Computed values

Cs2SrPb2Se4 (space group C2/m), neutral Cs interstitial, 27-atom cell
functional: SCAN+rVV10
computed widest band gap in the vicinity of the Fermi level: 1.190 eV
computed E_LUMO − E_HOMO: 0.000 eV

Ni₇Co₄Fe (space group P1̄, triclinic), (001) surface, 6.0 Å film
functional: HSE03
computed energy band gap: 0.00 eV

Cu₂AgSrSb₂ (space group P3̄m1, trigonal), (101̄0) surface, 15.2 Å film
functional: HISS
electronic DOS in a window of about ±0.2 eV centered on the Fermi energy: 0.342 states/eV per atom

Mo₃W₄ (space group C2/m, monoclinic), (001) surface, 10.4 Å film
functional: DFT (r2SCAN)
electron work function: 4.09 eV

Fe₅Eu (space group P6/mmm, hexagonal)
functional: DFT-PBEsol
unit cell dimension a: 4.956 Å
cell parameter along the c axis: 3.867 Å
D_calc: 8.706 g/cm^3
mean distance to the closest neighbouring atom: 2.481 Å
mean separation ⟨d⟩ between europium and its 18 closest neighbors: 3.049 Å

CuHf₄Si (space group P4/mcc, tetragonal), Nb-on-Hf substitution (Nb_Hf), 1 in 16
functional: r2SCAN+D3(BJ)
electronic DOS in a window of about ±0.4 eV centered on the Fermi energy: 0.847 states/eV per atom

WNb₂Ge₆ (space group C222, orthorhombic)
functional: hybrid DFT (HSE06)
atomic volume: 15.6 Å^3/atom

Al₅RhY (space group P4/mmm, tetragonal), neutral Rh vacancy (V_Rh), 56-atom cell, from the pure elements
functional: vdW-DF3-opt2
remark: doubtful: it includes the strain energy of another functional's geometry
formation energy E_f: 3.56 eV

Ga₆Ag₅Mg (space group C2/m, monoclinic), (010) surface, 8.8 Å film
functional: DFT (LDA)
remark: doubtful: it includes the strain energy of another functional's geometry
surface energy γ: 0.93 J m⁻²

NbTiHf₂N₄ (space group I4̄m2, tetragonal), (100) surface, 11.0 Å film
functional: DFT (r2SCAN)
mean distance to the closest neighbouring atom: 2.160 Å
film thickness measured between the outermost atomic centers: 9.228 Å
smallest interatomic separation: 2.078 Å

Sc₅Si₃ (space group P6₃/mcm, hexagonal), Sb-on-Sc substitution (Sb_Sc) (15-fold site), 1 in 20
functional: DFT-PBEsol
substitution energy E_sub: 1.30 eV

PbSnSr₄S₆ (space group C2, monoclinic)
functional: DFT-PBEsol
remark: doubtful
effective mass of electrons: 0.46 m_e

MgZnO2 (space group Pmc21), neutral H interstitial, 32-atom cell
functional: hybrid DFT (HSE06)
computed widest band gap in the vicinity of the Fermi level: 2.885 eV
computed E_LUMO − E_HOMO: 0.000 eV
measured: MgZnO2 (alloy, P63mc): band gap = 4.5 eV (film)

Cu₃CaSi₄O₁₂ (space group Im3̄, cubic)
functional: r2SCAN+rVV10
harmonic mean of the directional hole effective masses: 3.943 m_e
maximum atom-resolved spin moment: 0.690 μ_B

MoW₆ (space group I4/mmm, tetragonal), (101) surface, 9.4 Å film
functional: EAM (force field)
surface energy γ: 2.97 J m⁻²

AlCoIr₂ (space group P3m1, trigonal), (112̄0) surface, 4.1 Å film
functional: DFT-PBEsol
computed energy band gap: 0.00 eV

SnZnCuAgTe₄ (space group I4̄, tetragonal), Au-on-Zn substitution (Au_Zn), 1 in 5
functional: MACE-MPA-0 (machine-learned potential)
substitution energy E_sub: 0.76 eV

Cs₂TeI₄ (space group I4/mmm, tetragonal), (101) surface, 12.9 Å film
functional: r2SCAN+D3(BJ)-ATM
electron affinity (EA): 3.29 eV

Zr₄Mg₃ (space group I4/mmm, tetragonal)
functional: PET-MAD-S 1.6 (machine-learned potential)
heat of formation: 0.00 eV per atom

RuCuAl2 (space group Fm-3m), (110) surface, 8.4 Å film
functional: DFT-PBEsol
electronic DOS in a window of about ±0.2 eV centered on the Fermi energy: 0.411 states/eV per atom

ZnPt₃Ba₂Si₄ (space group C222, orthorhombic), La-on-Ba substitution (La_Ba), 1 in 6
functional: vdW-DF-C09
remark: doubtful: it includes the strain energy of another functional's geometry
substitution energy E_sub: -1.08 eV

AlPd₂ (space group Pnma, orthorhombic), (100) surface, 5.4 Å film
functional: hybrid DFT (HSE06)
remark: doubtful: it includes the strain energy of another functional's geometry
surface energy γ: 1.70 J m⁻²

MnPt4Ni5 (space group P4/m)
functional: hybrid DFT (HSE06)
electronic DOS in a window of about ±0.2 eV centered on the Fermi energy: 0.453 states/eV per atom
near-EF spin polarization: -41.07 %
maximum atom-resolved spin moment: 4.140 μ_B

Mn2Zn5Ga (space group Pbam), Hg substituting for Ga, 1 in 4
functional: DFT (LDA)
remark: doubtful: it includes the strain energy of another functional's geometry
substitution energy E_sub: 0.96 eV

CaCu8As4 (space group I4/m), neutral As-on-Cu antisite (9-fold site), 26-atom cell
functional: DFT-PBEsol
remark: doubtful: it relaxed to a cell whose proportions differ from the given one's by over 8%
electronic DOS in a window of about ±0.4 eV centered on the Fermi energy: 0.288 states/eV per atom

MgAs₂O₆ (space group P3̄1m, trigonal), (112̄0) surface, 9.6 Å film
functional: HSEsol
electron affinity (EA): 4.90 eV

Ti₃ZrS₄Se₄ (space group Cm, monoclinic)
functional: rVV10
electronic DOS in a window of about ±0.4 eV centered on the Fermi energy: 0.339 states/eV per atom
maximum zone-centre vibrational frequency of the computational cell: 333.5 1/cm

TeO₃ (space group C2/m, monoclinic), free-standing 2D crystal, 2 layers
functional: optB88-vdW
ionization potential (IP): 9.40 eV

TiPb₃O₅ (space group P2₁, monoclinic), Al-on-Pb substitution (Al_Pb) (site 2 of 3), 1 in 12
functional: r2SCAN+rVV10
computed widest band gap in the vicinity of the Fermi level: 1.455 eV
computed E_LUMO − E_HOMO: 0.701 eV

Ca₂Sr₂Si₃GeN₄ (space group Pm, monoclinic)
functional: PET-OMat-S (machine-learned potential)
heat of formation: -0.73 eV per atom

AlIr₂Mg₂ (space group Immm, orthorhombic), (010) surface, 11.1 Å film
functional: DFT-PBEsol
computed energy band gap: 0.00 eV

MgFe2 (space group P63/mmc)
functional: PET-OMat-S (machine-learned potential)
bulk modulus: 92 GPa